Calculated properties

isoferroplatinum (FePt$_{3}$) by r²SCAN → energy of formation -0.3 eV/atom; vs expt.: formation enthalpy -82.78 kJ/mol (high-temperature direct synthesis calorimetry)
Sr2Sc2Sn2O [I4/mmm] by r²SCAN → free path beyond which half of the heat is carried at 300 K by the Boltzmann equation in r2SCAN 23.4 nm, share of the heat-carrying phonons' scattering that is by four-phonon collisions at 300 K by the Boltzmann equation in r2SCAN 13.1 %, rise in the lattice thermal conductivity in r2SCAN at 300 K with one isotope of each element 1.69 %
Ba$_{2}$PrOsO$_{6}$ [C2/m, #12], (100) surface plane by r²SCAN → surface energy 1.1 J/m2
Sr$_{2}$PdGa$_{3}$ [P6/mmm, #191], spin-orbit: if heavy by phonons alone in r2SCAN, at 300 K → phonon-limited resistivity at 300 K in r2SCAN, with any correction for spin-orbit coupling 54.96 μΩ cm, mean free path of electrons at 300 K 3.09 nm
Ag$_{2}$CdSiTeS$_{3}$ [Cm, #8] by Boltzmann equation in r2SCAN → share of the lattice thermal conductivity that is tunnelling between modes at 300 K by the Boltzmann equation in r2SCAN 17.44 %, ratio of the best direction's lattice thermal conductivity to the worst's at 300 K by the Boltzmann equation in r2SCAN 1.24, lattice thermal conductivity in its worst direction at 300 K by the Boltzmann equation in r2SCAN 0.54 W/(m K), mean width of the phonons, as a share of their frequency, at 300 K by the Boltzmann equation in r2SCAN 5.85 %, mean lattice thermal conductivity at 300 K by the Boltzmann equation in r2SCAN 0.60 W/(m K)
ZrPt [Cmcm] by r²SCAN → net moment 0.0 μB/atom
CaNd2ZrN4 [Fmm2] by r2SCAN, for one domain at 0 K → size of the longitudinal piezoelectric coefficient d along c 10.4 pC/N
Nb$_{8}$Fe [Fmmm, #69], (100) surface plane, no spin by r²SCAN → surface energy 2.3 J/m2